First-principles data

We ran r2SCAN on NiHf3S6 (R-3) and found that its atomic volume is 19.2 Å^3/atom.
When Na5Ca4V4O16F (I-4, #82) is calculated with r2SCAN, the atomic volume is 13.2 Å^3/atom.
When OsIr3Al4 (Im-3m, #229) is calculated with PBEsol, the atomic volume is 13.3 Å^3/atom.
We ran r2SCAN on CdGe6Si2S (R3m, #160) and found that its atomic volume is 22.7 Å^3/atom.
We ran r2SCAN on ErLuO2(O2) (Cm, #8) and found that its atomic volume is 12.2 Å^3/atom.
When Al5SiO2N5 (P6_3mc, #186) is calculated with r2SCAN, the atomic volume is 9.7 Å^3/atom.
When LiAlAs2 (Pca2_1, #29) is calculated with r2SCANh, the atomic volume is 20.4 Å^3/atom.
We ran r2SCAN+rVV10 on PrNdTe2 (P6_3mc, #186) and found that its atomic volume is 32.3 Å^3/atom.
When LaY3Rh3PtSbTe3 (R3m) is calculated with r2SCAN+rVV10, the atomic volume is 23.6 Å^3/atom.
We ran r2SCAN on V2Fe4GeSi (P4/mmm, #123) and found that its atomic volume is 11.5 Å^3/atom.
When dicobalt phosphide (P-6, #174) is calculated with r2SCAN, the atomic volume is 10.6 Å^3/atom. In the lab, Co2P (Pnma) shows a volume of 10.92 Å³/atom (diffraction).
We ran r2SCAN on Na2LiMg2In3 (P-4m2) and found that its atomic volume is 22.7 Å^3/atom.